When BaFe₂Se₃ in Pnma, No. 62 is calculated with RPBE, the longitudinal speed of sound is 2.69 km/s, the transverse speed of sound is 1.43 km/s and the Debye temperature is 152 K. In the lab, it shows a Debye temperature of 205 K (orthorhombic, double chains of edge-sharing FeSe4 tetrahedra, single crystal, calorimetric, heat capacity). We ran optB86b-vdW on diiron arsenide in P4/nmm, No. 129 and found that its longitudinal speed of sound is 5.02 km/s, its transverse speed of sound is 2.19 km/s and its Debye temperature is 314 K. Experimentally, Fe2As (P4/nmm) has a Debye temperature of 296 K (polycrystal, calorimetric, low-temperature specific heat). When NaV₂O₄ in C2/c, No. 15 is calculated with MS2, the longitudinal speed of sound is 5.88 km/s, the transverse speed of sound is 3.13 km/s and the Debye temperature is 388 K. When CaF2 in Fm-3m is calculated with LAK, the longitudinal speed of sound is 6.95 km/s, the transverse speed of sound is 3.77 km/s and the Debye temperature is 524 K. In experiments on it, the longitudinal speed of sound is 6.696 km/s (273.1 K, Hill average of single-crystal constants), the transverse speed of sound is 3.67 km/s (295.5 K, Hill average of single-crystal constants) and the Debye temperature is 474 K (from Debye-type fit to thermal expansion). We ran LAK on hcp Dy in P63/mmc and found that its longitudinal speed of sound is 3.25 km/s, its transverse speed of sound is 1.96 km/s and its Debye temperature is 198 K. As measured, it has a longitudinal speed of sound of 2960 m/s (hcp, 293 K), a transverse speed of sound of 1720 m/s and a Debye temperature of 180 K (polycrystal, from elastic constants, sound velocity). When nickel tantalate in P4₂/mnm, No. 136 is calculated with revTPSS, the longitudinal speed of sound is 6.13 km/s, the transverse speed of sound is 3.22 km/s and the Debye temperature is 466 K. When filled skutterudite LaFe₄Sb₁₂ is calculated with PBE+D3, the longitudinal speed of sound is 4.72 km/s, the transverse speed of sound is 2.77 km/s and the Debye temperature is 324 K. In the lab, LaFe4Sb12 (Im-3) shows a longitudinal speed of sound of 4.6 km/s (skutterudite, 298 K, 99% dense), a transverse speed of sound of 2.71 km/s (skutterudite, 298 K, 99% dense) and a Debye temperature of 315 K (skutterudite, 298 K, from elastic constants, 99% dense). We ran rVV10 on rock-salt NaCl in Fm-3m and found that its longitudinal speed of sound is 4.81 km/s, its transverse speed of sound is 2.74 km/s and its Debye temperature is 320 K. Experiment gives it a longitudinal speed of sound of 4.528 km/s (rock salt, 297 K, Hill average from single-crystal constants, resonance), a transverse speed of sound of 2.63 km/s (halite, isotropic polycrystal average) and a Debye temperature of 281 K (rock salt). We ran vdW-DF-cx on zinc-blende ZnS and found that its longitudinal speed of sound is 5.40 km/s, its transverse speed of sound is 2.82 km/s and its Debye temperature is 346 K. Experiment gives it a longitudinal speed of sound of 5.31 km/s (sphalerite, mean value for mineral), a transverse speed of sound of 2.776 km/s (295 K, Voigt-Reuss-Hill average of measured elastic constants) and a Debye temperature of 352 K (sphalerite, 77 K). When zinc-blende mercury selenide is calculated with vdW-DF2, the longitudinal speed of sound is 2.59 km/s, the transverse speed of sound is 1.20 km/s and the Debye temperature is 122 K. Experiment gives HgSe (F-43m) a Debye temperature of 151 K. We ran BEEF-vdW on Th3P4-type La₃Te₄ and found that its longitudinal speed of sound is 3.39 km/s, its transverse speed of sound is 1.81 km/s and its Debye temperature is 187 K. As measured, La3Te4 (I-43d) has a Debye temperature of 205 K (calorimetric, low-temperature heat capacity). We ran RPBE on skutterudite iridium triantimonide and found that its longitudinal speed of sound is 4.38 km/s, its transverse speed of sound is 2.56 km/s and its Debye temperature is 284 K. In the lab, it shows a longitudinal speed of sound of 4675 m/s (skutterudite, 298 K, ultrasonic), a transverse speed of sound of 2717 m/s (skutterudite, 298 K, ultrasonic) and a Debye temperature of 303 K (skutterudite). We ran SCAN on chalcopyrite copper gallium diselenide and found that its longitudinal speed of sound is 4.49 km/s, its transverse speed of sound is 2.41 km/s and its Debye temperature is 284 K. Experiment gives it a Debye temperature of 262 K (chalcopyrite, low-temperature limit, T to 0 K). When α-divanadium carbide is calculated with rev-vdW-DF2, the longitudinal speed of sound is 8.41 km/s, the transverse speed of sound is 4.56 km/s and the Debye temperature is 684 K. As measured, V2C (phase not stated) has a Debye temperature of 490 K (calorimetric, low-temperature specific heat). We ran DFT-PBE on titanium nitride and found that its longitudinal speed of sound is 9.93 km/s, its transverse speed of sound is 5.91 km/s and its Debye temperature is 915 K. When it is measured, the longitudinal speed of sound is 9.4 km/s (Brillouin scattering), the transverse speed of sound is 5.72 km/s (Brillouin scattering) and the Debye temperature is 636 K (B1, calorimetric, computed per mole of metal atoms only, low-temperature specific heat). When filled skutterudite EuOs₄Sb₁₂ is calculated with RPBE, the longitudinal speed of sound is 4.05 km/s, the transverse speed of sound is 2.22 km/s and the Debye temperature is 249 K. In the lab, it shows a Debye temperature of 304 K (filled skutterudite, single crystal, calorimetric, fitted together with an Einstein mode). We ran vdW-DF3-opt2 on CsOs2O6 in Fd-3m and found that its longitudinal speed of sound is 5.79 km/s, its transverse speed of sound is 3.36 km/s and its Debye temperature is 453 K. Measurements on CsOs2O6 (Fd-3m) find a Debye temperature of 232 K (β-pyrochlore). When Laves phase CsBi₂ in Fd-3m, No. 227 is calculated with AM05, the longitudinal speed of sound is 2.38 km/s, the transverse speed of sound is 1.21 km/s and the Debye temperature is 120 K. Experiment gives CsBi2 (Fd-3m) a Debye temperature of 123 K (single crystal, calorimetric, low-temperature specific heat). We ran SCAN on δ-hafnium nitride and found that its longitudinal speed of sound is 6.06 km/s, its transverse speed of sound is 3.41 km/s and its Debye temperature is 494 K. Experimentally, it has a Debye temperature of 421 K (B1, calorimetric, computed per mole of metal atoms only, low-temperature specific heat). We ran LAK on CsCl-type TmCd in Pm-3m, No. 221 and found that its longitudinal speed of sound is 3.41 km/s, its transverse speed of sound is 1.90 km/s and its Debye temperature is 207 K. We ran optB86b-vdW on lutetium nickel borocarbide in I4/mmm, No. 139 and found that its longitudinal speed of sound is 5.88 km/s, its transverse speed of sound is 2.96 km/s and its Debye temperature is 446 K. Measurements on it find a Debye temperature of 409 K (single crystal, 77 K, from elastic constants, from ultrasonic single-crystal elastic constants). When hexagonal close-packed technetium is calculated with revPBE+D3, the longitudinal speed of sound is 6.77 km/s, the transverse speed of sound is 3.66 km/s and the Debye temperature is 505 K. Experiment gives it a longitudinal speed of sound of 6220 m/s (hcp, polycrystal, 298 K), a transverse speed of sound of 3270 m/s, or 3.27 km/s (hcp, polycrystal, 298 K) and a Debye temperature of 411 K (A3). We ran r2SCAN+rVV10 on platinum and found that its longitudinal speed of sound is 4.10 km/s, its transverse speed of sound is 1.61 km/s and its Debye temperature is 219 K. In the lab, Pt (Fm-3m) shows a longitudinal speed of sound of 4.131 km/s (298 K, quasi-isotropic), a transverse speed of sound of 1690 m/s (fcc) and a Debye temperature of 230 K (approximate value). We ran vdW-DF3-opt2 on YAG (YAG) in Ia-3d, No. 230 and found that its longitudinal speed of sound is 8.43 km/s, its transverse speed of sound is 4.85 km/s and its Debye temperature is 724 K. Measurements on it find a longitudinal speed of sound of 8.6 km/s (Voigt-Reuss-Hill average of measured elastic constants), a transverse speed of sound of 4.95 km/s (Voigt-Reuss-Hill average of measured elastic constants) and a Debye temperature of 741 K (garnet, single crystal, from elastic constants, from measured elastic constants, Brillouin scattering). When marokite (CaMn₂O₄) is calculated with PBE+D3, the longitudinal speed of sound is 6.53 km/s, the transverse speed of sound is 3.82 km/s and the Debye temperature is 563 K. When ruthenium is calculated with vdW-DF-cx, the longitudinal speed of sound is 7.08 km/s, the transverse speed of sound is 4.12 km/s and the Debye temperature is 573 K. Experimentally, Ru (P63/mmc) has a longitudinal speed of sound of 6.75 km/s (single crystal), a transverse speed of sound of 3.93 km/s (single crystal, 295 K) and a Debye temperature of 580 K (A3). We ran r2SCAN+D3 on face-centered cubic lead and found that its longitudinal speed of sound is 2.36 km/s, its transverse speed of sound is 1.02 km/s and its Debye temperature is 107 K. Experiment gives Pb (Fm-3m) a longitudinal speed of sound of 2.16 km/s (polycrystal, 295 K), a transverse speed of sound of 700 m/s, or 0.7 km/s (293 K) and a Debye temperature of 88 K (approximate value). When titanium silicon carbide MAX phase is calculated with vdW-DF2, the longitudinal speed of sound is 8.62 km/s, the transverse speed of sound is 5.28 km/s and the Debye temperature is 743 K. When it is measured, the longitudinal speed of sound is 9.185 km/s (polycrystal, resonant ultrasound spectroscopy), the transverse speed of sound is 5.613 km/s (polycrystal, ultrasonic pulse-echo) and the Debye temperature is 784 K (312 MAX phase, from elastic constants). We ran vdW-DF2 on strontium in Fm-3m, No. 225 and found that its longitudinal speed of sound is 2.85 km/s, its transverse speed of sound is 1.62 km/s and its Debye temperature is 131 K. When it is measured, the longitudinal speed of sound is 2780 m/s (α (Cu type, fcc)), the transverse speed of sound is 1530 m/s (fcc, 298 K) and the Debye temperature is 147 K (0 K, calorimetric). We ran r2SCAN+D4 on B1 rubidium bromide and found that its longitudinal speed of sound is 2.69 km/s, its transverse speed of sound is 1.47 km/s and its Debye temperature is 134 K. In experiments on it, the longitudinal speed of sound is 2.587 km/s (NaCl structure, polycrystal, derived from elastic constants and density, VRH average), the transverse speed of sound is 1.403 km/s (isotropic speed) and the Debye temperature is 131 K. When Nd₃Ni₁₃B₂ in P6/mmm, No. 191 is calculated with vdW-DF3-opt2, the longitudinal speed of sound is 5.44 km/s, the transverse speed of sound is 2.90 km/s and the Debye temperature is 409 K. Experimentally, Nd3Ni13B2 (P6/mmm) has a Debye temperature of 285.9 K (calorimetric). We ran optB86b-vdW on rhombohedral bismuth selenide in R-3m, No. 166 and found that its longitudinal speed of sound is 2.90 km/s, its transverse speed of sound is 1.69 km/s and its Debye temperature is 175 K. In the lab, it shows a Debye temperature of 182 K (calorimetric, low-temperature specific heat).